Computed values

Compound  Space group  System  Functional  Result  experiment
Zr2Ge  I4/mcm, tetragonal  -  DFT (r2SCAN)  volume 20.0 A^3/atom  -
La4PoO4Se  P4/mmm, tetragonal  -  r2SCAN+rVV10  total magnetic moment per atom 0.00 μB/atom  -
ZrRu2Si2  I4/mmm, tetragonal  -  DFT (PBEsol)  electrical resistivity due to phonon scattering at 300 K along the least resistive direction 15.35 μΩ cm; electrical resistivity anisotropy ratio (max/min) 1.85; resistivity due to phonon scattering at 77 K, calculated with Ziman's formula 4.09 μΩ cm; phonon-limited (1/ρ)(dρ/dT) at T = 300 K 0.36 % per K; Drude scattering time τ at 300 K 8.9 fs; plasma frequency (PBEsol) 4.97 eV  -
NaHoIn6  Fm-3m  -  PBEsol, at 300 K with vibrations  atomic volume at 300 K with phonon contributions (PBEsol) 24.44 A^3/atom  -
SbSeI  C2/m, monoclinic  -  r2SCAN, of the electrons alone  refractive index (RI) 2.859; birefringence magnitude 1.083  -
CsCl-type KBr  -  temperature: 300  Boltzmann equation in r2SCAN+rVV10  average κ_lat (r2SCAN+vdW, 300 K) 1.48 W/(m·K)  KBr (NaCl structure, Fm-3m): thermal conductivity = 3.8 W/(m K) (298 K)
Li4Zn5Si3  P3m1, trigonal  -  r2SCAN+rVV10  ρ 4.10 g/cc; crystal binding energy relative to isolated atoms 2.60 eV/atom; DOS at the Fermi level 0.112 per eV per atom  -
K2MgSnS4  P2/m, monoclinic  -  DFT (r2SCAN)  hole effective mass in the heaviest direction 8.63 m₀; energy separation between the highest and second-highest valence bands at the VBM k-point 0.30 eV; smallest direct gap between the first and second conduction bands near the band edge 2.57 eV; smallest energy separation to the next band among states near the valence band maximum 0.09 eV; splitting between the spin-up and spin-down conduction band minima 0.00 eV; magnitude of the exchange splitting of the valence band edge 0.00 eV  -
InSn4  Cmmm  -  DFT (r2SCAN)  solar-weighted absorptance of a planar surface 15 %; Q_LSP (−ε′/ε″) at 532 nm 1.85; R at 532 nm 86 %; daylight transmittance at a film thickness of 10 nm 11 %; reflectance contrast between polarisations at 532 nm 5 points; ω_p,mid/ω_p,max (principal values) 0.97  -
ordered In0.5Al0.5Te  I4/mcm, tetragonal  -  r2SCAN+rVV10  total magnetic moment per atom 0.00 μB/atom  -
RbPd2Bi2  I4/mmm  -  DFT (r2SCAN)  formation energy per atom -0.34 eV/atom  -
Zr2Os5IrB  I4mm, tetragonal  -  DFT (r2SCAN)  ρ 16.83 g/cc; decomposition energy (negative if stable) 103 meV atom⁻¹; crystal binding energy relative to isolated atoms 7.63 eV/atom; DOS at the Fermi level 0.79 per eV per atom  -
Pd2ZnAl  Fm-3m, cubic  -  DFT (r2SCAN)  volume 14.0 A^3/atom  -
LiLaS2  P3m1, trigonal  -  hybrid DFT (HSE06)  calculated electronic band gap 3.78 eV  -
cubic Cs3AlF6  Fm-3m  -  hybrid DFT (HSE06)  calculated electronic band gap 8.59 eV  -
KLuHfSe4  P2/m  -  DFT (r2SCAN)  ρ 5.52 g/cc; decomposition energy (negative if stable) -8 meV atom⁻¹; crystal binding energy relative to isolated atoms 4.90 eV/atom  -
RbAsSe2  C2/m, monoclinic  -  hybrid DFT (HSE06)  calculated direct band gap 1.64 eV; ρ 3.74 g/cc; decomposition energy (negative if stable) 61 meV atom⁻¹  -
ordered Cd0.5Zn0.5Te  I-42d, tetragonal  -  r2SCAN+rVV10  ρ 5.77 g/cc; decomposition energy (negative if stable) 4 meV atom⁻¹; crystal binding energy relative to isolated atoms 2.53 eV/atom  -
1T-ZrSe2  -  -  r2SCAN+D4  total magnetic moment per atom 0.00 μB/atom  -
Tl2AgCuI4  I-42m, tetragonal  -  DFT (r2SCAN)  formation energy per atom -0.49 eV/atom  -
SrMgZn4P4  P21/m, monoclinic  -  DFT (r2SCAN)  ρ 4.36 g/cc; decomposition energy (negative if stable) 22 meV atom⁻¹; crystal binding energy relative to isolated atoms 2.93 eV/atom  -
YSeS  P4/nmm, tetragonal  -  r2SCAN+rVV10  ρ 5.24 g/cc; decomposition energy (negative if stable) 43 meV atom⁻¹; crystal binding energy relative to isolated atoms 5.30 eV/atom; DOS at the Fermi level 0.14 per eV per atom  -
SiS2  P42/nmc, tetragonal  -  r2SCAN+rVV10  formation energy per atom -0.70 eV/atom  SiS2 (Ibam): formation enthalpy = -250 kJ/mol (298 K, thermochemical tables)
CuScSeS  P3m1, trigonal  -  hybrid DFT (HSE06)  calculated direct band gap 2.49 eV  -